MACE-MPA-0 (machine-learned potential) run on AlO6ScY2 [R-3, no. 148] finished: average volume per atom = 12 Å³ per atom
Stillinger-Weber (force field) run on SeTeZn2 [R3m, no. 160], +1.5% biaxial strain in the (0001) plane finished: lowest Γ-point phonon frequency excluding acoustic modes (imaginary reported as negative) = 75.93 1/cm
DFT (PBE) run on CuGaO8W2 [P2, no. 3], -2% uniaxial strain along [100] finished: E_strain = 2.446 meV per atom, σ_uniaxial (tensile > 0) = -3.296 GPa
PET-OMAD-S (machine-learned potential) run on Bi2GeSe2Te2 [Imm2, no. 44] (remark: without LO-TO splitting) finished: highest Γ-point phonon frequency = 176 1/cm
PBEsol+D3(BJ) run on tellurium [P3_221, no. 154] finished: average volume per atom = 30 Å³ per atom
DFT (PBEsol) run on FeMnNi2 [Pmmm, no. 47], +0.8% biaxial strain in the (001) plane (remark: not the ground state) finished: electronic density of states near the Fermi level (within about 0.2 eV) = 1.274 states/eV per atom, average band velocity magnitude at E_F = 2.241 10⁵ m/s, spin polarisation near the Fermi level = 39.66 %, maximum local spin moment = 2.297 μ_B, E_strain = 2.159 meV per atom, avg. in-plane stress (+ = tension) = 3.605 GPa
PET-OMat-S+D3(BJ) (machine-learned potential) run on matlockite-type bismuth(III) oxychloride finished: average volume per atom = 19 Å³ per atom [measured: volume = 18.52 Å³/atom (diffraction)]
DFT (PBEsol) run on M'-YTaO4 [P2/c], -1.2% biaxial strain in the (010) plane finished: distance from tantalum to the furthest atom in its first coordination sphere = 2.184 angstrom, strain along the (010) plane normal = 1.171 %
r2SCAN+D3(BJ) run on WMoSe2Te2 [P-6m2] finished: m_h* (harmonic average over directions) = 0.618 mₑ
DFT (PBE) run on Mg2O3Zn [C2/m, no. 12], -0.75% biaxial strain in the (001) plane finished: m_h* (harmonic average over directions) = 1.984 mₑ, E_strain = 1.308 meV per atom, avg. in-plane stress (+ = tension) = -2.607 GPa
PET-OMat-S+D3(BJ) (machine-learned potential) run on AlAs2Ga3P2 [Amm2, no. 38], +2.4% uniaxial strain along [010], other dimensions held finished: E_strain = 5.428 meV per atom, σ_uniaxial (tensile > 0) = 3.239 GPa
DFT (PBEsol) run on Sn2Si2CGe3 [R3m] finished: calculated band gap = 0.0 eV
r2SCAN meta-GGA run on hexagonal YFO [P6_3/mmc, no. 194], +4.5% biaxial strain in the (0001) plane (remark: not the ground state) finished: lattice parameter a = 3.704 angstrom, cell parameter along the c axis = 10.98 angstrom, ρ_calc = 4.904 g/cm³, average nearest-neighbor distance = 2.011 angstrom, minimum first-shell distance around Y = 2.312 angstrom, distance from yttrium to the furthest atom in its first coordination sphere = 2.312 angstrom [measured: unstrained YFeO3 (P63/mmc): a = 3.51, c = 11.759 Å (Rietveld refinement of powder diffraction); unstrained YFeO3 (perovskite, Pnma): density = 5.667 g/cm³ (from unit-cell volume)]
vdW-DF-cx run on zinc-blende magnesium selenide [F-43m, no. 216] finished: bulk elastic modulus = 45 GPa [measured: MgSe (Fm-3m): bulk modulus = 62.8 GPa (powder, energy-dispersive X-ray diffraction under pressure)]
DFT (PBE) run on Al8Cu2Mn2Tb [C2/m, no. 12] finished: lattice parameter a = 10.10 angstrom, lattice parameter b = 8.810 angstrom, cell parameter along the c axis = 5.155 angstrom, β (conventional cell) = 120.1 deg
PET-OMAD-S (machine-learned potential) run on GeO8Ti3 [Pm, no. 6], -1% uniaxial strain along [010] finished: average volume per atom = 16 Å³ per atom